Simulation summary

crystal; space group; case; functional; remark; result; expt.
w-BN; -; under +1.5% of biaxial strain in the (0001) plane; PBE; -; "computed max. energy gap near EF 5.322 eV; computed HOMO-LUMO gap 5.322 eV"; unstrained BN (hexagonal, P63/mmc): band gap 6.0 eV (direct)
K₂PtF₆; P3̄; neutral F interstitial, 27-atom cell; PBEsol; -; "computed max. energy gap near EF 2.149 eV; computed HOMO-LUMO gap 0.453 eV"; -
cubic diamond (C); -; -; PBEsol; -; "computed max. energy gap near EF 4.052 eV; computed HOMO-LUMO gap 4.052 eV"; band gap 5.4 eV (diamond, 300 K)
BaAgBi; P63/mmc; -; HSE06; -; "computed max. energy gap near EF 0.292 eV; computed HOMO-LUMO gap 0.292 eV"; -
ordered Ge₁.₅Si₁.₅N₄; C2; In atom occupying a Si lattice site (site 2 of 2), 1 in 6; LDA; doubtful: the moment doesn't fit the electron count, so bands are partly filled on this k-mesh; "computed max. energy gap near EF 2.462 eV; computed HOMO-LUMO gap 0.000 eV"; -
GaSe; P6̄m2; Ge atom occupying a Ga lattice site (site 1 of 2), 2.78% Ge; PBEsol+D3; -; "computed max. energy gap near EF 0.406 eV; computed HOMO-LUMO gap 0.000 eV"; undoped GaSe (hexagonal layered, P-6m2): band gap 2.01 eV (300 K, photoluminescence)
MgS; P6₃mc; neutral Mg vacancy (site 3 of 4), 64-atom cell; HSE06; -; "computed max. energy gap near EF 2.679 eV; computed HOMO-LUMO gap 0.845 eV; total spin moment ms of the cell 2 μ_B; highest spin moment of any atom 0.426 μ_B"; -
ordered AlP₀.₂₅As₀.₇₅; Amm2; -; r2SCAN; -; "computed max. energy gap near EF 1.663 eV; computed HOMO-LUMO gap 1.663 eV"; -